Computed values

## Na1 O7 Rb3 V2 in C2/m, no. 12
r²SCAN results
density: 3.61 g/cm³
energy above competing phases: -9 meV/atom
cohesive energy: 4.96 eV/atom

## Li2 Pt1 Se2 in Cmc2₁, no. 36
r2SCAN+rVV10 results
net magnetic moment: 0.00 μB per atom

## B2 Cs2 O5 Pb1 in C2, no. 5
r²SCAN results
volume: 19.9 Å³ per atom

## β-BiI in C2/m, no. 12
HSE results
calculated band gap: 1.10 eV
lab value: band gap = 0.12 eV (at 316 K, by angle-resolved photoemission, on a single crystal)

## CuAlSeS in Pmm2
an optimally tuned hybrid (PBE-based, with a spin-orbit correction) results
calculated excess of the least direct gap over the band gap, by the optimally tuned hybrid: 0.00 eV

## Ba1 Ge1 H1 In1 in P3m1, no. 156
r2SCAN+rVV10 results
calculated Kane energy of the transition across the least direct gap: 10.92 eV

## P1 Si1 in Fm-3m, no. 225
GGA-PBEsol results
volume: 15.0 Å³ per atom
lab value: P1 Si1 (Cmc21): volume = 20.64 Å³/atom (293 K, diffraction)

## Br5 Cs2 F1 in P4mm, no. 99
r2SCAN+rVV10 results
net magnetic moment: 0.00 μB per atom

## ordered ZrBr₀.₅Cl₀.₅ in R3m, no. 160, temperature: 900
a constant relaxation time in r2SCAN with spin-orbit coupling results
Seebeck coefficient without doping at 900 K: -40 μV/K

## HfSe in P63/mmc
phonons alone in PBEsol, at 300 K results
mean free path of electrons at 300 K: 11.8 nm

## Al1 O4 Ta1 in I4₁md, no. 109
G0W0@r2SCAN (with r2SCAN's spin-orbit coupling added) results
calculated least direct gap by G0W0 with spin-orbit coupling: 4.88 eV
calculated excess of the least direct gap over the band gap by G0W0 with spin-orbit coupling: 0.00 eV

## CsGa3 in I-4m2
r²SCAN results
calculated Kane energy of the transition across the least direct gap: 2.45 eV
calculated height of the onset of absorption above the band gap: 0.24 eV